* Mg2CdBr6 (C2/m): PET-OMat-S+D3(BJ) (machine-learned potential) atomic volume 27.5 Å3/atom
* orthorhombic Ti2ZrTaW4Si4 (No. 38): PET-MAD-S 1.6 (machine-learned potential) formation energy -0.48 eV/atom
* K2NiF4-type Ba2ZrO4, under uniaxial strain of +2% in the [001] direction: hybrid DFT (HSE06) photon energy at which the absorption coefficient reaches 10 μm⁻¹ 5.701 eV, R at 589 nm 10.64 %, refractive index at a wavelength of 589 nm 1.968, 589 nm extinction coefficient 0.000, refractive index at a wavelength of 193 nm 2.663, 193 nm extinction coefficient 0.587
* rhombohedral AgBiSe2 (No. 166): r2SCAN+rVV10 photon energy at which the absorption coefficient reaches 10 μm⁻¹ 1.590 eV, R at 589 nm 59.84 %, refractive index at a wavelength of 589 nm 6.911, 589 nm extinction coefficient 2.501, refractive index at a wavelength of 193 nm 1.015, 193 nm extinction coefficient 1.470
* Hf2VSe4Te2 (Cm): DFT-LDA magnetic moment per atom 0.15 μB/atom
* orthorhombic HNiS2 (No. 31): r2SCAN+rVV10 near-Fermi-level density of states (DOS, window half-width ≈ 0.2 eV) 0.218 states/eV per atom
* TeSe (P63/mmc): hybrid DFT (HSE06) (remark: doubtful: it includes the strain energy of another functional's geometry) energy difference ΔE with respect to the P1 phase 295.4 meV atom⁻¹
* orthorhombic Mg4La2PtCd (No. 38): WC near-Fermi-level density of states (DOS, window half-width ≈ 0.2 eV) 0.652 states/eV per atom
* trigonal HfNbPtS6 (No. 156), -4.5% biaxial strain parallel to (0001): r2SCAN+D3(BJ) near-Fermi-level density of states (DOS, window half-width ≈ 0.2 eV) 0.241 states/eV per atom, strain energy per atom 56.13 meV atom⁻¹, average of the two in-plane principal stresses (tension taken as positive) -10.35 GPa
* orthorhombic K4Au2PBi (No. 38), under uniaxial strain of +1% in the [100] direction: LMBJ (remark: doubtful) directional harmonic mean hole mass ⟨1/mh*⟩⁻¹ 1.930 m0
* InB6N4P3 (Imm2): DFT (PBEsol) atomic volume 9.4 Å3/atom
* orthorhombic Pb3O4 (No. 55): HISS calculated Eg (direct) 3.102 eV, directional harmonic mean hole mass ⟨1/mh*⟩⁻¹ 0.640 m0
* rhombohedral CdPb2Br6 (No. 166): DFT (r2SCAN) directional harmonic mean hole mass ⟨1/mh*⟩⁻¹ 1.219 m0
* PdO2F (C2221), +1.5% biaxial strain in the (010) plane: PBEsol+DMFT maximum long-time d-shell magnetic moment in the paramagnetic phase 0.720 μ_B, highest instantaneous on-site magnetic moment of the d electrons 1.279 μ_B
* Rb3ReO4 (Imm2): r2SCAN0 R at 589 nm 7.971 %, refractive index at a wavelength of 589 nm 1.787, 589 nm extinction coefficient 0.000, refractive index at a wavelength of 193 nm 2.114, 193 nm extinction coefficient 0.336
* trigonal PtCuNi (No. 156): DFT (r2SCAN) (remark: doubtful) magnetic moment per atom 0.29 μB/atom
* rhombohedral MgLa2TiO6 (No. 148): TM atomic volume 12.1 Å3/atom; vs experiment: MgLa2TiO6 (P21/c): volume 12.10 Å³/atom (diffraction)
* monoclinic SrCo2GeP (No. 8): DFT (PBEsol) magnetic moment per atom 0.12 μB/atom
* Co3Ag4Cu5 (P3m1): HSE12s atomic volume 14.7 Å3/atom
* rhombohedral Sn3Cd2SeTe4 (No. 160): DFT (r2SCAN) (remark: doubtful: it includes the strain energy of another functional's geometry) formation energy -0.34 eV/atom
* orthorhombic ScIn3AlN5 (No. 44), under biaxial strain of +3% in the (001) plane, other dimensions fixed: r2SCAN+SOC calculated Eg (direct) 0.787 eV
* AgNCO (Cm): rVV10 atomic volume 14.7 Å3/atom
* CoRu5Sn6 (C2/m): hybrid DFT (HSE06) (remark: doubtful) atomic volume 19.3 Å3/atom
* RuNi5 (Amm2), +2.4% biaxial strain in the (010) plane: DFT (PBEsol) atomic volume 11.3 Å3/atom